Computed values

## L12 TaRh3 (Pm-3m), (111) surface, 13.3 Å film
PET-MAD-S 1.6 (machine-learned potential) results
γ_surf: 2.61 J m⁻²

## rhombohedral La2NiTiO6(11-20) slab (R-3), 11.1 Å thick film
r2SCAN results
remark: not the ground state
electron affinity χ: 3.37 eV

## monoclinic Nb3ReSe8 (Cm), 2D sheet, 1L
HSE06+D3(BJ) results
remark: doubtful: it includes the strain energy of another functional's geometry
formation energy: -0.72 eV per atom

## IrZnGa4 (I4/mcm)
r²SCAN+SOC results
DOS within ~0.4 eV of EF: 0.404 states/eV per atom

## trigonal Ti2As (P31m), neutral missing As atom (site 2 of 2), As-rich limit, 54-atom supercell
TM results
remark: doubtful: it includes the strain energy of another functional's geometry
ΔEf: 3.63 eV

## tetragonal Cs2SnBr4I2(100) slab (I4/mmm), 4.0 Å thick film
HISS results
theoretical minimum direct band gap: 2.992 eV
expt.: Cs2SnBr4I2 (alloy, Fm-3m): band gap 1.63 eV (film, from diffuse reflectance spectra)

## monoclinic InSbTe3 (Cm)
rVV10 results
DOS within ~0.4 eV of EF: 0.291 states/eV per atom

## Sc2NiAl4Si2, thin film exposing the (001) face, slab thickness of about 9 Å, indexed in the ordered cell, Sc atoms nearest the surface replaced with Mg
HSE06 results
remark: doubtful
work function Φ: 3.16 eV

## monoclinic TiV4Cr (C2/m), neutral missing Ti atom, 24-atom cell, μi = μi(pure element)
r2SCAN results
ΔEf: 2.80 eV

## tetragonal V3Ru2(110) slab (P4/mmm), 8.4 Å thick film
r²SCAN+rVV10 results
DOS within ~0.2 eV of EF: 1.009 states/eV per atom

## trigonal Si5C3 (P3m1), neutral missing C atom (site 2 of 3), simulation box of 32 atoms
r2SCAN results
mean outward displacement of first-shell atoms from the defect site: -0.275 Å
maximum atomic displacement in the host lattice: 1.204 Å

## tetragonal BeCdGe2As4 (I-4), Ga incorporated on the Ge sublattice (site 1 of 2), substituted fraction x = 1/10
HSE06 results
theoretical largest energy gap near the Fermi level: 1.048 eV
theoretical E_gap (HOMO-LUMO): 0.000 eV

## tetragonal Ta3Si (I-4)
HSE06 results
DOS within ~0.4 eV of EF: 0.469 states/eV per atom

## monoclinic MgRuGa2(010) slab (P2_1/c), 11.1 Å thick film
r2SCAN results
DOS within ~0.2 eV of EF: 0.532 states/eV per atom

## tetragonal Ba3Ir4Ge4 (I-42m), Ru incorporated on the Ir sublattice, substituted fraction x = 1/12
r2SCAN results
DOS within ~0.4 eV of EF: 0.538 states/eV per atom

## tetragonal MnPt4Ni5 (P4/m)
vdW-DF-cx results
magnetic moment per atom: 0.70 μ_B/atom

## tetragonal WRu3(100) slab (I4/mmm), 3.8 Å thick film
r2SCAN results
work function Φ: 4.58 eV

## La4Ni3O8 (I4/mmm), S substituting for Ni (site 2 of 2), 1 in 6
PBEsol results
unit cell dimension a: 3.923 Å
lattice parameter c: 26.02 Å
average distance from the dopant site to its 4 nearest neighbors: 2.003 Å
per-atom volume change ΔV/V0: 1.216 %

## ScHf4Rh5 (P4/mmm), (110) surface, 9.2 Å film
LDA results
DOS within ~0.2 eV of EF: 0.607 states/eV per atom

## cubic ZrPdNiSn (F-43m)
r²SCAN-L results
remark: doubtful: it includes the strain energy of another functional's geometry
formation energy: -0.54 eV per atom

## orthorhombic SrMg4Ga2 (Cmmm)
HISS results
DOS within ~0.4 eV of EF: 0.322 states/eV per atom

## cubic MgPt7 (Fm-3m), Fe incorporated on the Pt sublattice (next to 12 Pt), 14.3% Fe-doped
HSE06 results
DOS within ~0.4 eV of EF: 0.445 states/eV per atom
near-EF spin polarization: 18.27 %
total magnetic moment per cell: 5.737 Bohr magnetons
largest local spin magnetic moment μ_spin: 3.845 Bohr magnetons

## tetragonal Co4PdAl5 (P4/mmm)
MACE-MPA-0 (machine-learned potential) results
atomic volume: 12.1 Å³ per atom

## CaMgCo3O8 (Cm)
SevenNet-0 (machine-learned potential) results
VRH shear modulus G: 32.68 GPa
Young's modulus (Voigt–Reuss–Hill average): 88.04 GPa
highest Γ-point phonon frequency of the simulation cell: 567.6 cm-1
ΔE_mix vs. C2/m Ca2Co3O8 and C2/m Mg2Co3O8: 12.60 meV atom⁻¹
Voigt-Reuss-Hill Poisson ratio ν_VRH: 0.347
polycrystalline P-wave velocity: 5.641 km s⁻¹

## tetragonal Mg4ZrAg5(110) slab (P4/mmm), 8.9 Å thick film
r²SCAN+SOC results
remark: doubtful
DOS within ~0.2 eV of EF: 0.572 states/eV per atom

## tetragonal ordered ZnS0.8Te0.2(100) slab (I-4), 4.3 Å thick film
HISS results
E_vac − E_VBM: 6.58 eV

## hexagonal Sc3Pt2Ag3(10-10) slab (P-62m), 12.5 Å thick film
rev-vdW-DF2 results
DOS within ~0.2 eV of EF: 0.662 states/eV per atom

## pyrite-type PbO2 (Pa-3), Se substituting for Pb, 1 in 8
r2SCAN results
unit cell dimension a: 5.351 Å
average distance from the dopant site to its 6 nearest neighbors: 1.864 Å
per-atom volume change ΔV/V0: -1.055 %

## monoclinic AgCrTiS4 (P2/m), Mg incorporated on the Ag sublattice (site 1 of 2), substituted fraction x = 1/4
MACE-MPA-0 (machine-learned potential) results
substitutional energy: -2.37 eV

## SnIn2GeP4 (Fmm2), neutral Ge vacancy, 32-atom cell, from the pure elements
PBEsol results
remark: doubtful
ΔEf: 1.07 eV

## pyrite-type FeTe2(001) slab, 15.4 Å thick film
HISS results
theoretical minimum direct band gap: 1.796 eV

## orthorhombic TiMo(100) slab (Pmmn), 11.1 Å thick film
r2SCAN results
work function Φ: 4.47 eV